Simulation summary

Formula, Space group, System, experiment, Functional, Remark, Result
orthorhombic ordered PtGe0.5Si0.5, Pmc2_1, -, -, PBE, doubtful: it includes the strain energy of another functional's geometry, formation energy from the elements -0.50 eV per atom
tetragonal ordered GeHf0.5Ti0.5O3, P4/mmm, -, -, PBEsol, -, "ρ 6.270 g/cm3; mean nearest-neighbour distance 2.093 Å; unit cell dimension a 3.973 Å; cell length c 7.847 Å; ⟨dNN⟩ (Ge site, 12-fold coordination) 2.799 Å"
MgZnO2, R3m, +1.2% biaxial strain in the (0001) plane, -, r2SCAN, -, average volume per atom 12.0 A^3/atom
Cd2HgS3, Imm2, -1.5% biaxial strain in the (001) plane, -, PBEsol, -, energy relative to the unstrained structure 1.674 meV atom⁻¹; ⟨σ∥⟩ (tension positive) -0.723 GPa
trigonal VW2MoS8, P3m1, fixed TaW2MoS8 cell, -, PBE+D3(BJ), -, magnetization M 0.07 μ_B/atom
B1 lead monoselenide, -, ε_biax = +0.5% in the (111) plane, "unstrained PbSe (Fm-3m): a = 6.13 Å (powder X-ray diffraction); unstrained PbSe (rock salt, Fm-3m): density 8.26 g/cm³", PBEsol, -, unit cell dimension a 6.112 Å; ρ 8.325 g/cm3; mean nearest-neighbour distance 3.056 Å; minimum first-shell distance around Se 3.056 Å; longest Se bond length in the first coordination shell 3.056 Å; strain perpendicular to the (111) plane -0.545 %
SiGe, Cm, -, -, GFN1-xTB (tight binding), -, average volume per atom 23.2 A^3/atom
Mo3SSe2Te3, -, isolated sheet, -, rSCAN, doubtful: it includes the strain energy of another functional's geometry, formation energy from the elements -0.34 eV per atom
trigonal GaB2N2P, P3m1, fixed AlB2N2P cell, -, PBEsol, -, mh* (harmonic average over directions) 0.371 m_e; Voigt–Reuss–Hill shear modulus 135.5 GPa; Young's modulus (Voigt–Reuss–Hill average) 341.1 GPa; c11 394.9 GPa; c12 169.8 GPa
trigonal MoVS4, P-3m1, -, -, LDA, -, DOS within ~0.4 eV of EF 0.361 states/eV per atom; spin polarization near EF -7.75 %; maximum spin magnetic moment on a single atom 0.395 μB
tetragonal ordered AlP0.8As0.2, I-4, -, -, WC, -, mh* (harmonic average over directions) 0.326 m_e
orthorhombic CoRh2CuAl8, Cmmm, fixed TiRh2CuAl8 cell, -, PW91, -, DOS within ~0.4 eV of EF 0.423 states/eV per atom
GeSi4C5, P3m1, -, -, PBE, -, mh* (harmonic average over directions) 0.573 m_e
monoclinic KFeSe2, C2/c, ε_biax = +1.5% in the (001) plane, -, PBE, not the ground state, magnetization M 0.73 μ_B/atom
InS, -, "sheet, +1.5% uniaxial strain in its plane, at right angles to a shortest lattice vector, other dimensions held", -, PBEsol, -, energy relative to the unstrained structure 0.965 meV atom⁻¹; uniaxial stress (tension positive) 0.928 N/m
cubic diamond (carbon), -, -, "highest zone-centre phonon 1332 cm⁻¹ (diamond, single crystal, T2g, Raman)", PBEsol, without LO-TO splitting, highest phonon wavenumber at q = 0 (without LO–TO splitting) 1306 cm⁻¹
cubic CsPbCl3, Pm-3m, -, -, PBE+D3, -, formation energy from the elements -1.70 eV per atom
trigonal LiAgB2Si2, P-3m1, at 3 GPa, -, BLYP, -, theoretical band-gap energy 0.00 eV
triclinic Ba2LaRuO6, P-1, at 5 GPa, -, PBE, -, ρ 6.565 g/cm3; mean nearest-neighbour distance 2.154 Å; shortest interatomic distance involving Ru 1.961 Å
orthorhombic Zr3SiO8, Immm, fixed Sn3SiO8 cell, -, HSE06@PBE, -, theoretical band-gap energy 4.52 eV
YSc2In2N5, Immm, +0.8% biaxial strain in the (001) plane, -, PBE, -, unit cell dimension a 3.328 Å; b 4.745 Å; cell length c 16.40 Å; ρ 6.136 g/cm3; mean nearest-neighbour distance 2.300 Å; minimum first-shell distance around N 2.241 Å
CuZnO2, P3m1, -, -, MACE-MPA-0 (machine-learned potential), without LO-TO splitting, highest phonon wavenumber at q = 0 (without LO–TO splitting) 476 cm⁻¹
CaCu5-type LaCo5, P6/mmm, [1-100] axis strained uniaxially by -0.5%, unstrained LaCo5 (P6/mmm): saturation moment per atom 1.21 μB, PBEsol, -, magnetization M 1.12 μ_B/atom
alpha-CsCl, Pm-3m, "+1% biaxial strain in the (111) plane, other dimensions held", -, SevenNet-0 (machine-learned potential), -, energy relative to the unstrained structure 0.649 meV atom⁻¹; ⟨σ∥⟩ (tension positive) 0.270 GPa